First-principles data

- Ga$_3$Al$_3$P$_2$As$_4$ (space group P3m1): PBEsol lattice constant a 3.946 angstrom, cell length c 19.51 angstrom
- Nb2WMo2 (space group C2/m): PBEsol lattice constant a 13.14 angstrom, unit-cell edge length b 4.490 angstrom, cell length c 2.761 angstrom, mass per unit volume 11.56 g/cm^3, mean NN distance 2.720 angstrom, lattice parameter β (conventional cell) 98.07 deg
- ZrWC (space group P3m1): PBEsol lattice constant a 3.116 angstrom, cell length c 5.041 angstrom
- GeSi$_2$C$_3$ (space group P3m1), substitutional Ga on the Si site (GaSi) (3-fold site), 1 in 8: PBE lattice constant a 3.157 angstrom, cell length c 8.030 angstrom, mean dopant–neighbour distance over the 3 closest atoms 2.051 angstrom, per-atom volume change ΔV/V$_0$ 1.272 %
- Ge$_3$Si$_3$N$_8$ (space group Cc), substitutional S on the N site (SN) (site 1 of 8), 1 in 16: PBE lattice constant a 8.211 angstrom, unit-cell edge length b 14.17 angstrom, cell length c 5.909 angstrom, mean dopant–neighbour distance over the 3 closest atoms 2.222 angstrom, per-atom volume change ΔV/V$_0$ 4.861 %
- InGaAlP$_3$ (space group C222$_1$), substitutional Cd on the Ga site (CdGa), 1 in 4: PBEsol lattice constant a 5.580 angstrom, unit-cell edge length b 16.99 angstrom, cell length c 5.622 angstrom, mean dopant–neighbour distance over the 4 closest atoms 2.507 angstrom, per-atom volume change ΔV/V$_0$ 1.549 %
- AuCrV$_2$O$_7$ (space group C2): PBEsol lattice constant a 7.135 angstrom, unit-cell edge length b 7.983 angstrom, cell length c 4.952 angstrom
- Bi3SbSeTe5, sheet: r²SCAN lattice constant a 4.338 angstrom, unit-cell edge length b 7.520 angstrom, vertical distance between the top and bottom atoms 7.583 angstrom
- hafnium titanate (space group P2/c): PBE lattice constant a 5.502 angstrom, unit-cell edge length b 5.512 angstrom, cell length c 5.799 angstrom, mass per unit volume 6.215 g/cm^3, mean NN distance 1.962 angstrom, lattice parameter β (conventional cell) 118.1 deg [measured: HfTiO4 (Pbcn): density 7.21 g/cm³]
- orthorhombic tungsten diphosphide: PBEsol lattice constant a 3.148 angstrom, unit-cell edge length b 11.14 angstrom, cell length c 4.954 angstrom [measured: a = 3.168, b = 11.165, c = 4.975 Å (295 K, X-ray diffraction, on the paper's own axes)]
- TaRe (space group Cmmm): LDA lattice constant a 3.143 angstrom, unit-cell edge length b 4.508 angstrom, cell length c 4.407 angstrom, mass per unit volume 19.53 g/cm^3, mean NN distance 2.706 angstrom, minimum interatomic distance 2.706 angstrom
- tin telluride (space group R$\bar{3}$m): rev-vdW-DF2 lattice constant a 4.350 angstrom, cell length c 24.64 angstrom, mass per unit volume 6.080 g/cm^3, mean NN distance 2.965 angstrom, mean interlayer spacing ⟨d⟩ 8.212 angstrom [measured: SnTe (Fm-3m): density 6.48 g/cm³]
- PbS2 (space group Ibam), In substituting for Pb, under +1% of biaxial strain in the (100) plane, 12.5% In: PBEsol lattice constant a 5.954 angstrom, unit-cell edge length b 6.131 angstrom, cell length c 7.536 angstrom, mean dopant–neighbour distance over the 8 closest atoms 3.019 angstrom, per-atom volume change ΔV/V$_0$ -0.695 %
- GaAl$_5$N$_6$ (space group P3m1): PBE lattice constant a 3.143 angstrom, cell length c 15.18 angstrom
- AlTaN$_2$O (space group Cc): PBE lattice constant a 9.954 angstrom, unit-cell edge length b 6.105 angstrom, cell length c 5.454 angstrom
- cesium chloride, (110) film, about 14 Å thick: PBEsol lattice constant a 4.068 angstrom, unit-cell edge length b 5.753 angstrom, mean NN distance 3.488 angstrom, vertical distance between the top and bottom atoms 11.44 angstrom
- Ti$_3$Co$_4$Al$_5$ (space group Pm): PBEsol lattice constant a 5.407 angstrom, unit-cell edge length b 3.620 angstrom, cell length c 8.533 angstrom
- BiSbSeTe$_2$ (space group P2/m): PBE+D3(BJ) lattice constant a 7.363 angstrom, unit-cell edge length b 4.242 angstrom, cell length c 10.15 angstrom, mass per unit volume 7.177 g/cm^3, mean NN distance 3.006 angstrom, lattice parameter β (conventional cell) 104.0 deg
- Hf$_3$TiO$_8$ (space group P$\bar{4}$3m): PBEsol lattice constant a 5.030 angstrom
- MoSi$_2$C$_3$ (space group Imm2): PBEsol lattice constant a 3.030 angstrom, unit-cell edge length b 9.591 angstrom, cell length c 4.606 angstrom, mass per unit volume 4.667 g/cm^3, mean NN distance 1.904 angstrom, minimum interatomic distance 1.878 angstrom
- TiO2 (space group P6222): r²SCAN lattice constant a 5.720 angstrom, cell length c 6.286 angstrom, mass per unit volume 2.234 g/cm^3, mean NN distance 1.812 angstrom, minimum interatomic distance 1.812 angstrom [measured: TiO2 (rutile, P42/mnm): density 4.25 g/cm³]
- ZrTi$_3$VN$_5$ (space group I4mm): PBE lattice constant a 3.053 angstrom, cell length c 21.57 angstrom, mass per unit volume 5.880 g/cm^3, mean NN distance 2.085 angstrom, minimum interatomic distance 2.047 angstrom
- Zr4NbN5 (space group C2/m), O substituting for N (next to 6 Zr), 20% O: r²SCAN lattice constant a 10.76 angstrom, unit-cell edge length b 3.217 angstrom, cell length c 7.921 angstrom, mean dopant–neighbour distance over the 6 closest atoms 2.377 angstrom, per-atom volume change ΔV/V$_0$ 0.512 %
- IrPtSi$_2$ (space group Pmn2$_1$), substitutional Ru on the Ir site (RuIr), 25% Ru: r²SCAN lattice constant a 3.473 angstrom, unit-cell edge length b 5.467 angstrom, cell length c 6.116 angstrom, mean dopant–neighbour distance over the 10 closest atoms 2.638 angstrom, per-atom volume change ΔV/V$_0$ -0.547 %
- CdHgSnS$_4$ (space group I$\bar{4}$): PBEsol lattice constant a 5.572 angstrom, cell length c 11.17 angstrom
- WMoS$_4$ (space group P$\bar{6}$m2), substitutional Ta on the W site (TaW), 1 in 4: r2SCAN+D3(BJ) lattice constant a 3.196 angstrom, cell length c 12.20 angstrom, mean dopant–neighbour distance over the 6 closest atoms 2.432 angstrom, per-atom volume change ΔV/V$_0$ 0.392 %
- lithium manganese(III) oxide (space group P2/c): PBE lattice constant a 2.798 angstrom, unit-cell edge length b 5.733 angstrom, cell length c 5.462 angstrom
- Co3Pt2Ni3 (space group Pmmm), Pd substituting for Ni (site 2 of 3), 8.33% Pd: PBEsol lattice constant a 3.587 angstrom, unit-cell edge length b 3.659 angstrom, cell length c 7.233 angstrom, mean dopant–neighbour distance over the 12 closest atoms 2.614 angstrom, per-atom volume change ΔV/V$_0$ 1.229 %
- InCu$_7$O$_4$ (space group P2/m): PBEsol lattice constant a 4.267 angstrom, unit-cell edge length b 5.712 angstrom, cell length c 6.854 angstrom
- MgCu2-type BaRh$_2$, substitutional Sr on the Ba site (SrBa), 1 in 8: r²SCAN lattice constant a 7.852 angstrom, mean dopant–neighbour distance over the 16 closest atoms 3.222 angstrom, per-atom volume change ΔV/V$_0$ -0.457 %
- Na2Zn2AsSb (space group P4mm): PBEsol lattice constant a 4.257 angstrom, cell length c 7.251 angstrom
- AuSb2 (space group Pa-3): r²SCAN lattice constant a 6.731 angstrom [measured: a = 6.658 Å (C2)]